Calculations on Os2SrO6 (space group P-31m, trigonal) (biaxially strained by +1% in the (0001) plane) with r²SCAN yield a unit cell dimension a of 5.358 Å, a lattice constant c of 5.056 Å, a ρ_calc of 7.452 g/cc, a mean nearest-neighbor separation of 2.018 Å, a minimum first-shell distance around Os of 1.951 Å and a maximum first-shell bond length around osmium of 1.951 Å.
Calculations on B2PSb (space group R3m, rhombohedral) with r²SCAN yield a unit cell dimension a of 3.474 Å, a lattice constant c of 34.07 Å, a ρ_calc of 4.878 g/cc, a mean nearest-neighbor separation of 2.052 Å, a minimum first-shell distance around Sb of 2.174 Å and a maximum first-shell bond length around antimony of 2.293 Å.
Calculations on Ti2Ge5C7 (space group R3m, rhombohedral) (biaxially strained by +1.2% in the (0001) plane) with r²SCAN yield a unit cell dimension a of 3.299 Å, a lattice constant c of 55.87 Å, a ρ_calc of 5.136 g/cc, a mean nearest-neighbor separation of 1.996 Å, a minimum first-shell distance around C of 1.963 Å and a maximum first-shell bond length around carbon of 2.064 Å.
With r²SCAN, we obtain for Pt2NbGe3 (space group Pm, monoclinic) (remark: doubtful: two programs disagree under PBEsol) a unit cell dimension a of 4.926 Å and a lattice constant c of 6.163 Å.
With PBEsol, we obtain for Nb4W (space group P-1, triclinic) a unit cell dimension a of 2.810 Å, a unit-cell parameter b of 4.581 Å, a lattice constant c of 7.077 Å, a ρ_calc of 10.81 g/cc, a mean nearest-neighbor separation of 2.782 Å and an average distance from W to its 8 nearest neighbors of 2.796 Å.
Calculations on BiCu2LiS4 (space group I-42m, tetragonal) (biaxially strained by -1.5% in the (001) plane) with r²SCAN yield a unit cell dimension a of 5.421 Å, a lattice constant c of 11.25 Å, a ρ_calc of 4.734 g/cc, a mean nearest-neighbor separation of 2.330 Å, a minimum first-shell distance around Li of 2.403 Å and a maximum first-shell bond length around lithium of 2.403 Å.
With HSE06, we obtain for TiBaLi2O4 (space group I-42m, tetragonal) a unit cell dimension a of 5.428 Å, a lattice constant c of 7.198 Å, a ρ_calc of 4.120 g/cc and a mean nearest-neighbor separation of 1.988 Å.
With r²SCAN, we obtain for Pt2Mo-type VNi2 (space group Immm) a unit cell dimension a of 2.500 Å, a unit-cell parameter b of 3.536 Å, a lattice constant c of 7.534 Å, a ρ_calc of 8.394 g/cc and a mean nearest-neighbor separation of 2.494 Å. In the lab, VNi2 (Immm) shows a = 2.559, b = 3.549, c = 7.641 Å (diffraction, on the paper's own axes).
Calculations on Cd3HgSb4As4 (space group R3m) with r²SCAN yield a unit cell dimension a of 7.820 Å, a lattice constant c of 17.41 Å, a ρ_calc of 7.156 g/cc, a mean nearest-neighbor separation of 2.825 Å and an average distance from As to its 6 nearest neighbors of 2.860 Å.
With r2SCAN+D3(BJ), we obtain for TiZrSe2S2 (space group P2/m, monoclinic) a unit cell dimension a of 5.962 Å, a unit-cell parameter b of 3.595 Å, a lattice constant c of 6.241 Å, a ρ_calc of 4.484 g/cc, a mean nearest-neighbor separation of 2.507 Å and an average distance from S to its 3 nearest neighbors of 2.486 Å.
With r²SCAN, we obtain for BiSr2SbO6 (space group R-3, rhombohedral) (under 2 GPa) a unit cell dimension a of 5.980 Å, a lattice constant c of 14.12 Å, a ρ_calc of 6.856 g/cc and a mean nearest-neighbor separation of 2.122 Å.
Calculations on TiSiC2 (space group P-4m2) (at 4.5 GPa) with r²SCAN yield a unit cell dimension a of 3.166 Å, a lattice constant c of 4.587 Å, a ρ_calc of 3.611 g/cc, a mean nearest-neighbor separation of 1.927 Å, a minimum first-shell distance around C of 1.898 Å and a maximum first-shell bond length around carbon of 2.015 Å.
With r²SCAN, we obtain for zinc-blende BiGa a unit cell dimension a of 6.354 Å, a ρ_calc of 7.218 g/cc, a mean nearest-neighbor separation of 2.751 Å and an average distance from Bi to its 4 nearest neighbors of 2.751 Å.
Calculations on SnGeSi4 (space group I-4m2, tetragonal) with r²SCAN yield a unit cell dimension a of 3.994 Å, a lattice constant c of 17.05 Å, a ρ_calc of 3.706 g/cc, a mean nearest-neighbor separation of 2.417 Å, a minimum first-shell distance around Sn of 2.554 Å and a maximum first-shell bond length around tin of 2.554 Å.
Calculations on ZrSn2Se4Te2 (space group P3m1) (+1.5% biaxial strain in the (0001) plane) with r2SCAN+D3(BJ) yield a unit cell dimension a of 3.945 Å, a lattice constant c of 18.95 Å, a ρ_calc of 5.851 g/cc, a mean nearest-neighbor separation of 2.773 Å, a minimum first-shell distance around Se of 2.696 Å and a maximum first-shell bond length around selenium of 2.753 Å.
With HSE06, we obtain for ZnCs2Si (space group Cmcm, orthorhombic) a unit cell dimension a of 11.66 Å, a unit-cell parameter b of 8.000 Å, a lattice constant c of 6.669 Å, a ρ_calc of 3.838 g/cc, a mean nearest-neighbor separation of 3.080 Å and an average distance from Si to its 2 nearest neighbors of 2.377 Å.
Calculations on Pt3PdTe4 (space group C2/m, monoclinic) with PBEsol yield a unit cell dimension a of 13.29 Å, a unit-cell parameter b of 4.208 Å, a lattice constant c of 7.280 Å, a ρ_calc of 11.71 g/cc, a mean nearest-neighbor separation of 2.781 Å and a lattice angle β of the conventional cell of 123.2 degrees.
With r²SCAN, we obtain for Sr2SSe (space group P4/mmm) a unit cell dimension a of 4.360 Å, a lattice constant c of 6.166 Å, a ρ_calc of 4.055 g/cc, a mean nearest-neighbor separation of 3.083 Å and a shortest interatomic distance involving Sr of 3.083 Å.
Calculations on TaO2F (space group Imma, orthorhombic) with r²SCAN yield a unit cell dimension a of 5.615 Å, a unit-cell parameter b of 7.665 Å, a lattice constant c of 5.638 Å, a ρ_calc of 6.349 g/cc and a mean nearest-neighbor separation of 1.946 Å.
With r²SCAN, we obtain for GaN a unit cell dimension a of 3.189 Å, a lattice constant c of 5.194 Å, a ρ_calc of 6.080 g/cc, a mean nearest-neighbor separation of 1.949 Å and an average distance from Ga to its 4 nearest neighbors of 1.951 Å. Experiment gives it a = 3.189, c = 5.186 Å (wurtzite, 298 K) and a density of 6.1 g/cm³ (wurtzite, 300 K).
Calculations on delafossite CuScO2 (space group R-3m, rhombohedral) (-3.6% [0001] uniaxial strain) with r²SCAN yield a unit cell dimension a of 3.270 Å, a lattice constant c of 16.48 Å, a ρ_calc of 4.587 g/cc, a mean nearest-neighbor separation of 1.872 Å, a minimum first-shell distance around Sc of 2.116 Å and a maximum first-shell bond length around scandium of 2.116 Å. Measurements on unstrained CuScO2 (3-layer polytype, R-3m) find a = 3.216, c = 17.089 Å (diffraction).
Calculations on CuNaS (space group P63/mmc, hexagonal) with r²SCAN yield a unit cell dimension a of 3.898 Å, a lattice constant c of 8.040 Å, a ρ_calc of 3.722 g/cc and a mean nearest-neighbor separation of 2.506 Å.
With r²SCAN, we obtain for orthorhombic perovskite InYO3 a unit cell dimension a of 5.808 Å, a unit-cell parameter b of 8.119 Å, a lattice constant c of 5.484 Å, a ρ_calc of 6.466 g/cc, a mean nearest-neighbor separation of 2.166 Å and a minimum first-shell distance around O of 2.131 Å.
Calculations on ferroelectric TaLiO3 (space group R3c, rhombohedral) (biaxially strained by +3% in the (0001) plane) with r²SCAN yield a unit cell dimension a of 5.291 Å, a lattice constant c of 13.58 Å, a ρ_calc of 7.136 g/cc, a mean nearest-neighbor separation of 1.968 Å, a minimum first-shell distance around O of 1.926 Å and a maximum first-shell bond length around oxygen of 2.304 Å. In the lab, unstrained TaLiO3 (R3c) shows a = 5.148, c = 13.767 Å (single crystal, single-crystal XRD). In the lab, unstrained TaLiO3 (trigonal, R3c) shows a density of 7.45 g/cm³ (single crystal, 298 K).
Calculations on Ag7Co (space group Fmmm, orthorhombic) with r²SCAN yield a unit cell dimension a of 5.776 Å, a unit-cell parameter b of 5.778 Å, a lattice constant c of 16.03 Å, a ρ_calc of 10.10 g/cc and a mean nearest-neighbor separation of 2.836 Å.
With r²SCAN, we obtain for La2Ga2TeSe3 (space group Pm) a unit cell dimension a of 6.002 Å, a unit-cell parameter b of 4.281 Å, a lattice constant c of 8.120 Å, a ρ_calc of 6.222 g/cc, a mean nearest-neighbor separation of 2.726 Å and a lattice angle β of the conventional cell of 90.36 degrees.
Calculations on InGaZnO4 (space group R3m) (-2% biaxial strain in the (0001) plane) with r²SCAN yield a unit cell dimension a of 3.253 Å, a lattice constant c of 26.29 Å, a ρ_calc of 6.492 g/cc, a mean nearest-neighbor separation of 1.976 Å, a minimum first-shell distance around Zn of 1.970 Å and a maximum first-shell bond length around zinc of 1.978 Å. Experimentally, InGaZnO4 (R-3m) has a density of 6.1 g/cm³ (single crystal, epitaxial film, X-ray reflectivity).
Calculations on ordered Sn0.4Si0.1Ge0.5 (space group Cm, monoclinic) with r²SCAN yield a unit cell dimension a of 21.96 Å, a unit-cell parameter b of 4.247 Å, a lattice constant c of 6.029 Å, a ρ_calc of 5.312 g/cc, a mean nearest-neighbor separation of 2.527 Å and a lattice angle β of the conventional cell of 105.7 degrees.
With PBEsol, we obtain for VFeSb (space group P63/mmc) a unit cell dimension a of 4.337 Å, a lattice constant c of 5.197 Å, a ρ_calc of 8.965 g/cc, a mean nearest-neighbor separation of 2.536 Å, a minimum first-shell distance around Sb of 2.504 Å and a maximum first-shell bond length around antimony of 2.821 Å.
With HSE06, we obtain for ScIn4GaN6 (space group C2/m) a unit cell dimension a of 16.69 Å, a unit-cell parameter b of 3.215 Å, a lattice constant c of 5.583 Å, a ρ_calc of 7.726 g/cc, a mean nearest-neighbor separation of 2.241 Å and a lattice angle β of the conventional cell of 109.2 degrees.
With r²SCAN, we obtain for La2Ag2SiSn (space group P3m1, trigonal) a unit cell dimension a of 4.654 Å, a lattice constant c of 8.098 Å, a ρ_calc of 7.000 g/cc and a mean nearest-neighbor separation of 2.886 Å.
With r²SCAN, we obtain for CuPt-ordered Ga0.5Al0.5As (under 2 GPa) a unit cell dimension a of 3.978 Å, a lattice constant c of 19.48 Å, a ρ_calc of 4.600 g/cc, a mean nearest-neighbor separation of 2.435 Å, a minimum first-shell distance around Ga of 2.437 Å and a maximum first-shell bond length around gallium of 2.438 Å.